| Crystal | Symmetry | System | Theory | Remark | Result | observed |
|---|---|---|---|---|---|---|
| SrRuIrGa2 | I-4m2 | (100) surface, 6.4 Å film | r²SCAN+SOC | doubtful: it includes the strain energy of another functional's geometry | γ_surf 1.6 J/m^2 | - |
| TiCrAl6 | P4/mmm | V_Ti[0] center, 32 atoms per supercell, pure elements as reference | SCAN+rVV10 | doubtful: it includes the strain energy of another functional's geometry | formation enthalpy 2.7 eV | - |
| AgSbS2 | Pnma | - | PBEsol+D3(BJ) | - | computed E_g^dir 1.152 eV | AgSbS2 (miargyrite, monoclinic, Cc): band gap = 1.72 eV (powder, diffuse reflectance spectroscopy) |
| Mg4CdZnSe6 | P2/m | V_Se[0] center (site 4 of 4), 24 atoms per supercell, pure elements as reference | hybrid DFT (HSE06) | doubtful: it includes the strain energy of another functional's geometry | formation enthalpy 4.2 eV | - |